Simulation summary

Task: estimate the DFT (PBE) result for MnCo₄Ni₃ (space group P4̄m2).
Answer: average DOS within approximately ±0.2 eV of the Fermi level 0.886 states/eV per atom, spin polarisation near the Fermi level -37.78 % and largest atomic spin magnetic moment 3.004 μ_B

Q: What does WC give for MnFePt6 (space group P4/mmm) (+1.5% biaxial strain in the (100) plane)?
A: The magnetization M is 1.08 μB/atom.

Task: estimate the PET-OMat-S (machine-learned potential) result for BaLaNi₂S₆ (space group Fm3̄m).
Answer: longitudinal wave speed c_L in a polycrystal 4.634 km/s, isotropic aggregate V_S 1.904 km/s and elastic-constant Debye temperature T_D 238.4 K

Task: estimate the WC result for NiCdZn2O4 (space group Amm2).
Answer: average DOS within approximately ±0.2 eV of the Fermi level 0.299 states/eV per atom, spin polarisation near the Fermi level -94.08 % and largest atomic spin magnetic moment 1.602 μ_B

Task: estimate the DFT (PBE) result for MnPtAs (space group F4̄3m).
Answer: average DOS within approximately ±0.2 eV of the Fermi level 0.284 states/eV per atom, Fermi-surface average of v_F 6.237 10⁵ m/s, spin polarisation near the Fermi level 75.33 %, VRH shear modulus G 17.93 GPa, Young's modulus E in the Hill approximation 51.26 GPa and elastic tensor component C11 134.8 GPa

Task: estimate the GFN1-xTB (tight binding) result for W₇Mo (space group C2/m) (uniaxial strain ε = -0.8% along [010]).
Answer: E(ε) − E(0) 1.333 meV/atom and σ (uniaxial, tension positive) -2.849 GPa

Q: What does r2SCAN meta-GGA give for RuCo2NiSi8 (space group R3m) (at 2.5 GPa)?
A: The ΔV/V is -1.273 %.

Q: What does PBE0 give for ScNbO₄ (space group P4̄m2)?
A: The computed lowest direct bandgap is 4.140 eV.
Measurements on ScNbO4 (P2/c) find an optical gap of 4.8 eV (from a fit with excitons, not a Tauc plot, at room temperature, by diffuse reflectance, on a powder).

Q: What does DFT (PBEsol) give for CdVO₂Se (space group P4/mmm)?
A: The volume per atom is 14.5 Å³ per atom.

Q: What does DFT (PBEsol) give for TiNi₅ (space group F4̄3m)?
A: The formation energy per atom is -0.24 eV per atom.

Task: estimate the r2SCAN meta-GGA result for TiNbRu₂ (space group Fm3̄m).
Answer: Poisson's ratio (Voigt–Reuss–Hill average) 0.347, longitudinal wave speed c_L in a polycrystal 6.113 km/s, isotropic aggregate V_S 2.955 km/s and elastic-constant Debye temperature T_D 399.9 K

Task: estimate the vdW-DF2 result for Mg2NiCd2Zn (space group F222) (+1% uniaxial strain along [100]).
Answer: volume per atom 19.4 Å³ per atom

Task: estimate the PBE+U result for Ca₅EuAg₃Si₅ (space group Cm).
Answer: computed band gap on the k-point mesh, which may exceed the true gap (0 if below 0.1 eV) 0.00 eV

Task: estimate the r2SCAN meta-GGA result for SnGe₃S₄ (space group C2/m) (-3% isotropic strain within the (001) plane).
Answer: volume per atom 20.4 Å³ per atom

Task: estimate the DFT-LDA result for HfCrCSi (space group R3m) (remark: doubtful: it includes the strain energy of another functional's geometry).
Answer: formation energy per atom -0.38 eV per atom

Task: estimate the PET-OMat-S (machine-learned potential) result for Pb₄SSeTe₂ (space group C2/m).
Answer: formation energy per atom -0.47 eV per atom

Q: What does r2SCAN meta-GGA give for WP (space group Fm-3m) (remark: doubtful: it includes the strain energy of another functional's geometry)?
A: The energy per atom referenced to the WC-type structure is 854.3 meV/atom.

Task: estimate the PET-OMAD-S (machine-learned potential) result for HfWCN (space group P3m1).
Answer: formation energy per atom -0.73 eV per atom

Task: estimate the PET-MAD-S 1.6 (machine-learned potential) result for a 2D slab of HfS₂ (+2% uniaxial strain along the shortest lattice vector).
Answer: E(ε) − E(0) 3.332 meV/atom and uniaxial membrane stress (negative in compression) 1.383 N/m

Task: estimate the WC result for ZrWTe8 (space group P422).
Answer: volume per atom 29.6 Å³ per atom

Q: What does PET-OMAD-S (machine-learned potential) give for Li7Pb2 (space group Cmmm)?
A: The frequency of the lowest Γ-point optical mode (negative values denote imaginary frequencies) is 37.34 cm^-1.

Q: What does DFT (PBEsol) give for Pt₂AgCu₅ (space group Cmmm) (-0.75% isotropic strain within the (010) plane)?
A: The a is 7.176 angstrom, the b is 7.671 angstrom, the unit-cell parameter c is 3.760 angstrom, the density is 13.09 g/cm^3, the mean nearest-neighbour (NN) spacing is 2.579 angstrom and the smallest first-neighbour distance of silver is 2.606 angstrom.

Task: estimate the PET-MAD-S 1.6 (machine-learned potential) result for TaNbAl₆ (space group P6̄m2).
Answer: frequency of the lowest Γ-point optical mode (negative values denote imaginary frequencies) -112.7 cm^-1

Q: What does DFT-LDA give for CdCl2-type NiI₂ (remark: not the ground state)?
A: The largest atomic spin magnetic moment is 1.133 μ_B.
In the lab, it shows an ordered moment of 1.6 μB (for Ni, at 4.2 K).